DFT results

compound, space group, system, experiment, functional, computed band gap [eV]
CsFI, I4/mmm, -, -, r²SCAN+rVV10, 2.05
Al4In2N5P, P3m1, -, -, HSE06, 0.00
Ge4Se3Te, -, freestanding sheet, -, LDA, 0.81
Co5Al7, Amm2, +4.5% shear strain between [100] and [010], -, GGA-PBEsol, 0.00
HfNb2Si2C5, P3m1, -, -, HSE06, 0.00
MoRh2TaTi2, P4mm, -, -, HSE06, 0.00
Bi3SbTe6, R-3m, at 4 GPa, -, PBE0-1/3, 1.27
GaV3, P63/mmc, on the lattice of V3Sn, "unstrained GaV3 (phase not stated): band gap 0 eV (a metal, no gap)", r²SCAN+rVV10, 0.00
Zn3Hg3S4Te2, P3m1, on the lattice of Cd3Hg3S4Te2, -, SOGGA, 0.00
GeO4W, Pnna, -2% biaxial strain in the (001) plane, -, HSE06, 1.82
As6Cu6Hf2Ti, P-31m, -, -, HSE06, 0.00
Cr3Mn4, I4/mmm, -, -, optPBE-vdW, 0.00
GaIn5N4Sb2, Pmm2, -, -, HSE06, 0.00
Co3Si, P63/mmc, +3% uniaxial strain along [1-100], "unstrained Co3Si (phase not stated): band gap 0 eV (metallic, no gap)", MN12-SX, 0.00
rock-salt PbTe, -, +2.4% shear strain between [110] and [001], "unstrained PbTe (rock salt, Fm-3m): band gap 0.19 eV (4 K, earlier experiment)", HISS, 1.08
Ag2MgSe4Te, Imma, Imma order with 46% unlike pairs, -, HSE06, 0.00
Cl6MgZn2, C2/m, -2.25% biaxial strain in the (001) plane, -, rVV10, 3.92
AlMg2Pd, P63/mmc, -, -, HISS, 0.00
Fe2AgMg3, P4/mmm, -, -, HSE03, 0.00
AgAuCs2S2, P-6m2, P-6m2 order with 50% unlike pairs, -, MS1, 0.00
ε-Bi2O3, -, -1% uniaxial strain along [100], Bi2O3 (phase not stated): band gap 2.8 eV (n-type), evGW0@PBEsol, 3.20
In3S4Se2Y3, P1, -, -, PBE0, 1.86
AsBiK6, P-6m2, +0.5% biaxial strain in the (10-10) plane, -, HSE06, 0.49
HS2V, R3m, +3% uniaxial strain along [1-100], -, B1WC, 1.79
Ge2Pd4Si2Ti2Zr, Immm, -, -, HSE06, 0.00
As2S2Se, R-3m, -, As2S2Se (amorphous): optical gap 2.1 eV, HSE06+D3(BJ), 1.20
CaF6Sn, Fm-3m, -, -, HSE06, 8.01
CoFeTaTi, F-43m, -2% biaxial strain in the (001) plane, -, LDA (VWN), 0.00
BaSb3, P21/c, at 2 GPa, -, evGW@r²SCAN, 0.73
IrNiPd4, Amm2, +1.5% biaxial strain in the (001) plane, -, TM, 0.00
O2Pu2S, P-3m1, +1.6% uniaxial strain along [0001], -, PBEsol+U+SOC, 1.18
N3Y4, R-3m, at 4 GPa, -, MS-PBEl, 0.00